rVV10 predicts that Ge4O2SeTe (space group Pm, #6) has a volumetric mass density of 4.930 g/cm^3, an average nearest-neighbour interatomic distance of 2.262 angstrom, a cell parameter a of 4.821 angstrom, a unit cell dimension b of 3.705 angstrom, a lattice constant c of 9.978 angstrom and a ∠(a, c) of the conventional cell of 90.83 degrees.
PBE predicts that Nb3Ta (space group Fm-3m, #225) has a volumetric mass density of 10.52 g/cm^3, an average nearest-neighbour interatomic distance of 2.867 angstrom, a cell parameter a of 6.620 angstrom, a mean bond length at the Nb site for 8-fold coordination of 2.867 angstrom and a mean bond length at the Ta site for 8-fold coordination of 2.867 angstrom.
r2SCAN predicts that In2AlSb3 (space group Pm) has a volumetric mass density of 5.186 g/cm^3, an average nearest-neighbour interatomic distance of 2.744 angstrom, a cell parameter a of 7.870 angstrom, a unit cell dimension b of 4.547 angstrom, a lattice constant c of 11.13 angstrom and a ∠(a, c) of the conventional cell of 90.02 degrees.
PBEsol predicts that Ba3Sr2Ta2Nb2O15 (space group P3m1) has a volumetric mass density of 6.934 g/cm^3, an average nearest-neighbour interatomic distance of 2.072 angstrom, a cell parameter a of 5.719 angstrom, a lattice constant c of 11.63 angstrom, a mean bond length at the Ba site for 12-fold coordination of 2.867 angstrom and a mean bond length at the Sr site for 12-fold coordination of 2.875 angstrom.
r2SCAN gives AlAsGaIn2P3 (space group Cm, #8) a volumetric mass density of 4.362 g/cm^3, an average nearest-neighbour interatomic distance of 2.438 angstrom, a cell parameter a of 8.099 angstrom, a unit cell dimension b of 8.072 angstrom, a lattice constant c of 5.755 angstrom and a ∠(a, c) of the conventional cell of 90.01 degrees.
PBEsol predicts that N3PW2 (space group Cm, #8) has a volumetric mass density of 11.21 g/cm^3, an average nearest-neighbour interatomic distance of 1.724 angstrom, a cell parameter a of 9.759 angstrom, a unit cell dimension b of 2.999 angstrom, a lattice constant c of 5.234 angstrom and a ∠(a, c) of the conventional cell of 121.5 degrees.
LDA gives BaSnGe2 (space group Cmcm) a volumetric mass density of 6.412 g/cm^3, an average nearest-neighbour interatomic distance of 2.825 angstrom, a cell parameter a of 6.915 angstrom, a unit cell dimension b of 11.56 angstrom, a lattice constant c of 5.199 angstrom and a mean bond length at the Sn site for 10-fold coordination of 3.158 angstrom.
PBEsol gives LuNbO8ScTa (space group P2, #3) a volumetric mass density of 7.204 g/cm^3, an average nearest-neighbour interatomic distance of 1.958 angstrom, a cell parameter a of 4.911 angstrom, a unit cell dimension b of 5.677 angstrom, a lattice constant c of 5.146 angstrom and a ∠(a, c) of the conventional cell of 92.50 degrees.
PBEsol gives LaPdPt4 (space group Cmmm, #65) a volumetric mass density of 15.58 g/cm^3, an average nearest-neighbour interatomic distance of 2.748 angstrom, a cell parameter a of 5.370 angstrom, a unit cell dimension b of 9.311 angstrom, a lattice constant c of 4.372 angstrom and a mean bond length at the Pd site for 6-fold coordination of 2.687 angstrom.
PBEsol predicts that S2SeTeZn4 (space group Amm2, #38) has a volumetric mass density of 5.003 g/cm^3, an average nearest-neighbour interatomic distance of 2.387 angstrom, a cell parameter a of 3.974 angstrom, a unit cell dimension b of 7.940 angstrom, a lattice constant c of 11.20 angstrom and a mean bond length at the Se site for 4-fold coordination of 2.455 angstrom.
PBEsol gives Na3AsS4 (space group P-421c) a volumetric mass density of 2.637 g/cm^3, an average nearest-neighbour interatomic distance of 2.437 angstrom, a cell parameter a of 6.968 angstrom, a lattice constant c of 7.059 angstrom and a mean bond length at the As site for 4-fold coordination of 2.189 angstrom. Experimentally, Na3AsS4 (P-421c) has a = 7.041, c = 7.142 Å (298 K, powder XRD).
PBE predicts that BiO6Ru2Ti (space group R3, #146) has a volumetric mass density of 7.689 g/cm^3, an average nearest-neighbour interatomic distance of 2.027 angstrom, a cell parameter a of 5.218 angstrom, a lattice constant c of 15.25 angstrom, a mean bond length at the Bi site for 6-fold coordination of 2.413 angstrom and a mean bond length at the Ti site for 6-fold coordination of 2.012 angstrom.
PBE gives Li2N8PdPt2S (space group C2/m, #12) a volumetric mass density of 7.043 g/cm^3, an average nearest-neighbour interatomic distance of 1.908 angstrom, a cell parameter a of 10.05 angstrom, a unit cell dimension b of 6.137 angstrom, a lattice constant c of 5.934 angstrom and a ∠(a, c) of the conventional cell of 122.5 degrees.
PBEsol predicts that C2N2S2Sr (space group C2/c, #15) has a volumetric mass density of 2.603 g/cm^3, an average nearest-neighbour interatomic distance of 1.519 angstrom, a cell parameter a of 9.954 angstrom, a unit cell dimension b of 6.521 angstrom, a lattice constant c of 8.011 angstrom and a ∠(a, c) of the conventional cell of 90.55 degrees. Experiment gives it a = 9.855, b = 6.629, c = 8.196 Å (diffraction, on the paper's own axes).
PBEsol gives Al2As6Ga3In (space group P31m, #157) a volumetric mass density of 4.821 g/cm^3, an average nearest-neighbour interatomic distance of 2.471 angstrom, a cell parameter a of 7.020 angstrom, a lattice constant c of 6.678 angstrom, a mean bond length at the In site for 4-fold coordination of 2.614 angstrom and a mean bond length at the Al site for 4-fold coordination of 2.449 angstrom.
PBE predicts that ScGaO3 (space group R3c) has a volumetric mass density of 4.902 g/cm^3, an average nearest-neighbour interatomic distance of 1.980 angstrom, a cell parameter a of 5.229 angstrom, a lattice constant c of 13.96 angstrom and a mean bond length at the Ga site for 6-fold coordination of 2.053 angstrom.
PBE gives Ga2InN3 (space group Cm, #8) a volumetric mass density of 6.262 g/cm^3, an average nearest-neighbour interatomic distance of 2.001 angstrom, a cell parameter a of 12.35 angstrom, a unit cell dimension b of 3.326 angstrom, a lattice constant c of 7.924 angstrom and a ∠(a, c) of the conventional cell of 105.0 degrees.
PBEsol predicts that Hf2ZrC3 (space group Immm) has a volumetric mass density of 10.82 g/cm^3, an average nearest-neighbour interatomic distance of 2.305 angstrom, a cell parameter a of 3.273 angstrom, a unit cell dimension b of 4.625 angstrom, a lattice constant c of 9.816 angstrom and a mean bond length at the Zr site for 6-fold coordination of 2.322 angstrom.
r2SCAN gives spinel ZnIn2O4 (space group Fd-3m) a volumetric mass density of 6.708 g/cm^3, an average nearest-neighbour interatomic distance of 2.069 angstrom, a cell parameter a of 8.925 angstrom and a mean bond length at the Zn site for 4-fold coordination of 2.025 angstrom.
PBEsol gives Na2Sb2SeTe3 (space group Pm, #6) a volumetric mass density of 5.300 g/cm^3, an average nearest-neighbour interatomic distance of 2.993 angstrom, a cell parameter a of 7.426 angstrom, a unit cell dimension b of 4.295 angstrom, a lattice constant c of 7.781 angstrom and a ∠(a, c) of the conventional cell of 108.4 degrees.
PBE predicts that B6N3P2Sb (space group P31m, #157) has a volumetric mass density of 4.097 g/cm^3, an average nearest-neighbour interatomic distance of 1.735 angstrom, a cell parameter a of 5.193 angstrom, a lattice constant c of 5.043 angstrom, a mean bond length at the P site for 4-fold coordination of 1.905 angstrom and a mean bond length at the Sb site for 4-fold coordination of 2.121 angstrom.
PBE gives Mn2PtNi9 (space group P4/mmm) a volumetric mass density of 9.864 g/cm^3, an average nearest-neighbour interatomic distance of 2.527 angstrom, a cell parameter a of 3.601 angstrom, a lattice constant c of 10.81 angstrom and a mean bond length at the Mn site for 12-fold coordination of 2.534 angstrom.
PBEsol gives GeNiRu3Si (space group Pmn21, #31) a volumetric mass density of 10.07 g/cm^3, an average nearest-neighbour interatomic distance of 2.411 angstrom, a cell parameter a of 4.036 angstrom, a unit cell dimension b of 5.135 angstrom, a lattice constant c of 7.364 angstrom and a mean bond length at the Ni site for 13-fold coordination of 2.678 angstrom.
PBE gives Mg2Cd4SSe5 (space group P3m1) a volumetric mass density of 4.544 g/cm^3, an average nearest-neighbour interatomic distance of 2.617 angstrom, a cell parameter a of 4.309 angstrom, a lattice constant c of 21.02 angstrom and a mean bond length at the Cd site for 4-fold coordination of 2.650 angstrom.
PBEsol predicts that GeMg2O6Sn (space group R3, #146) has a volumetric mass density of 5.378 g/cm^3, an average nearest-neighbour interatomic distance of 1.955 angstrom, a cell parameter a of 5.134 angstrom, a lattice constant c of 13.63 angstrom and a mean bond length at the Mg site for 3-fold coordination of 2.030 angstrom.
PBEsol predicts that Ag2NbO6Ta (space group R3, #146) has a volumetric mass density of 8.116 g/cm^3, an average nearest-neighbour interatomic distance of 2.017 angstrom, a cell parameter a of 5.478 angstrom, a lattice constant c of 13.83 angstrom and a mean bond length at the Ag site for 6-fold coordination of 2.562 angstrom.
PBE gives molybdic anhydride (space group P4/nmm, #129) a volumetric mass density of 4.053 g/cm^3, an average nearest-neighbour interatomic distance of 1.806 angstrom, a cell parameter a of 5.286 angstrom, a lattice constant c of 4.222 angstrom and a mean bond length at the Mo site for 5-fold coordination of 1.865 angstrom. Experiment gives MoO3 (Pnma) a density of 4.696 g/cm³ (299 K).
PBE predicts that ZrTi2Si3O12 (space group P1) has a volumetric mass density of 2.505 g/cm^3, an average nearest-neighbour interatomic distance of 1.696 angstrom, a cell parameter a of 5.485 angstrom, a unit cell dimension b of 5.954 angstrom, a lattice constant c of 9.410 angstrom and a mean bond length at the Ti site for 4-fold coordination of 1.820 angstrom.
PBEsol predicts that C5Hf4NZr2 (space group Pm, #6) has a volumetric mass density of 10.96 g/cm^3, an average nearest-neighbour interatomic distance of 2.291 angstrom, a cell parameter a of 5.647 angstrom, a unit cell dimension b of 3.260 angstrom, a lattice constant c of 7.985 angstrom and a ∠(a, c) of the conventional cell of 90.04 degrees.
LDA gives GeHf2O8Si (space group C2/m, #12) a volumetric mass density of 7.836 g/cm^3, an average nearest-neighbour interatomic distance of 1.861 angstrom, a unit cell dimension b of 5.953 angstrom, a lattice constant c of 4.575 angstrom, a ∠(a, c) of the conventional cell of 91.06 degrees and a mean bond length at the Hf site for 6-fold coordination of 2.044 angstrom.
PBEsol predicts that In2S3 (space group R-3c) has a volumetric mass density of 4.926 g/cm^3, an average nearest-neighbour interatomic distance of 2.558 angstrom, a cell parameter a of 6.574 angstrom, a lattice constant c of 17.61 angstrom and a mean bond length at the In site for 6-fold coordination of 2.626 angstrom. Experiment gives In2S3 (R-3c) a = 6.561, c = 17.57 Å (diffraction). Experiment gives In2S3 (β, I41/amd) a density of 4.613 g/cm³ (single crystal).
PBE gives chalcopyrite ZnSiP2 (space group I-42d) a volumetric mass density of 3.340 g/cm^3, an average nearest-neighbour interatomic distance of 2.298 angstrom, a cell parameter a of 5.417 angstrom, a lattice constant c of 10.53 angstrom and a mean bond length at the Si site for 4-fold coordination of 2.270 angstrom. When it is measured, the density is 3.39 g/cm³ (X-ray) and a = 5.4, c = 10.441 Å (chalcopyrite, 298 K).